compound	symmetry	theory	volume [Å³ per atom]	measured
Ca2PbO4	I4/mmm	HSE06	15.0	Ca2PbO4 (Pbam): volume = 13.73 Å³/atom (diffraction)
ScTiMn2Cu8Ga4	I4/mmm	PBEsol	13.1	-
NbCr2B4	Immm	MACE-MPA-0 (machine-learned potential)	8.8	-
Sn2GeN	P6_3/mmc	r2SCAN	18.8	-
ordered Sn0.5Si2.5N4	F-43m	SevenNet-0+D3(BJ) (machine-learned potential)	9.2	-
Ba2Se3	P-1	PBEsol	32.7	-
NbPt3S4Se4	P-6m2	rev-vdW-DF2	19.9	-
Zr10MnW	P-1	PET-OMat-S (machine-learned potential)	21.4	-